We ran HLE17 on ZrVO4 (space group P2/c) (FM ordering) and found that its largest spin moment on one atom is 1.089 μB. We ran PBEsol on MgCd2ZnTe4 (space group R3m) (-2.25% (0001) biaxial strain) and found that its hole mass (harmonic mean over directions) is 0.255 m_e, its energy relative to the unstrained cell is 8.078 meV/atom and its mean in-plane stress, positive in tension is -1.722 GPa. When Ta2TiSi2C5 (space group P3m1) (P3m1 ordering, 10% unlike pairs) is calculated with PET-OMAD-S (machine-learned potential), the energy relative to the P3m1 order with 20% unlike pairs is 21.33 meV/atom. We ran GAM on ordered Hg0.4Cd0.6Te (space group R3m) (remark: doubtful: the gap is so narrow that the bands may be crossed or inverted) and found that its calculated band gap is 0.1 eV. We ran EAM (force field) on Fe2CoPt2Ni3 (space group Pmmm) and found that its volume is 12 Å³/atom. We ran PBEsol on RhCo (space group Pm-3m) and found that its calculated band gap is 0.0 eV. When Lu5Se4S (space group I4/mmm) is calculated with SOGGA11, the formation energy is -1.8 eV/atom. We ran r2SCAN on Au2InSb (space group P4/mmm) and found that its density of states within about 0.2 eV of the Fermi level is 0.367 states/eV per atom and its mean Fermi velocity is 10.93 10⁵ m/s. When AuPd4In (space group Cmmm) is calculated with HSE06 (remark: doubtful: it relaxed to a cell whose proportions differ from the given one's by over 8%), the elastic Debye temperature is 228.0 K. When YAgAl (space group C2/m) is calculated with PBEsol, the density of states within about 0.2 eV of the Fermi level is 0.586 states/eV per atom. We ran r²SCAN+D3(BJ) on C14H8Te2 (space group P21/c) (remark: doubtful: two programs disagree under rVV10) and found that its lattice constant b is 6.385 Å and its mean distance from the Te site to its 2 nearest neighbours is 2.082 Å. We ran rVV10 on C6H2F4 (space group P21/c) (at 4 GPa) and found that its volume is 9 Å³/atom. When C6H2F4 (P21/c) at ambient pressure is measured, the volume is 11.81 Å³/atom (173 K, diffraction). We ran PBEsol+SOC on La2Pd2Sn (space group P4/mbm) and found that its density of states within about 0.2 eV of the Fermi level is 0.602 states/eV per atom. When pyrite-type silica (space group Pa-3) is calculated with r2SCAN, the formation energy is -2.5 eV/atom. Experiment gives SiO2 (cristobalite) a formation enthalpy of -909.5 kJ/mol (298 K). We ran r²SCAN+D3(BJ) on hydrogen bromide (space group I4mm) and found that its density is 2.851 g/cm³, its mean distance to the nearest neighbour is 1.426 Å, its lattice constant c is 5.535 Å and its shortest distance from H to another atom is 1.426 Å. When HBr (cubic, Fm-3m) is measured, the density is 2.78 g/cm³ (100 K). When C7H13Cl2N (space group P212121) (P = 0.5 GPa) is calculated with PET-OMAD-S+D3(BJ) (machine-learned potential) (remark: without LO-TO splitting), the highest zone-center phonon frequency is 3046 cm-1.